At the r2SCAN+rVV10 level, ordered Ga0.5Al0.5Sb in R3m shows a bulk modulus of 57 GPa.
At the r2SCAN+rVV10 level, the (10-17) surface of Th2GeC in R-3m shows a work function φ of 3.1 eV.
According to HSE06+D3, (NH4)2ThW6(S2)6S2Cl14 in R-3 has a calculated smallest valence-to-conduction band separation at the same k-point of 3.28 eV and a D_calc of 4.28 g/cc.
According to r²SCAN, Fe5GaAl2 in I4/mmm has a μ0M of 1.40 T and a spin polarization ratio at the Fermi energy (absolute value) of 44 %.
At the r²SCAN level, FeCoSi2 in Fm-3m shows an atomic volume of 10 A^3/atom.
According to TASK, MgTa2O4 in Pnnm has an excess of the minimum direct energy gap over Eg (DFT, TASK functional) of 0.01 eV.
According to PBEsol, Sc2ZrRu2Zn2 in I4/mmm has an enthalpy of formation of -0.5 eV atom⁻¹.
According to r²SCAN, Ti4Sn2O9 in C2 has a D_calc of 4.41 g/cc and an atomisation energy per atom of 6.13 eV atom⁻¹.
According to r²SCAN, Bi8Ti16O43 in P1 has a D_calc of 6.20 g/cc, an energy relative to competing phases of 21 meV atom⁻¹ and an atomisation energy per atom of 5.94 eV atom⁻¹.
According to r²SCAN, LaZr35 in P-6m2 has a bulk modulus of 95 GPa.
According to r²SCAN, Co2SiP in C2/m has an enthalpy of formation of -0.4 eV atom⁻¹.
According to HSE06, CuIn2Al2F15 in P-1 has a calculated VBM–CBM gap of 3.7 eV.
According to r²SCAN, Sc9Al4N6 in C2/m has a bulk modulus of 136 GPa.
According to r²SCAN, nitinol (TiNi) in Imma has an atomic volume of 14 A^3/atom. In experiments on TiNi (P21/m), the volume is 13.70 Å³/atom (diffraction).
According to r²SCAN, sodium perruthenate (NaRuO4) in I4_1/a has an atomic volume of 13 A^3/atom.
At the r²SCAN level, Ba13Bi11O36 in P-1 shows a D_calc of 7.71 g/cc, an energy relative to competing phases of 2 meV atom⁻¹, an atomisation energy per atom of 4.60 eV atom⁻¹ and a density of states at the Fermi level of 0.13 per eV per atom.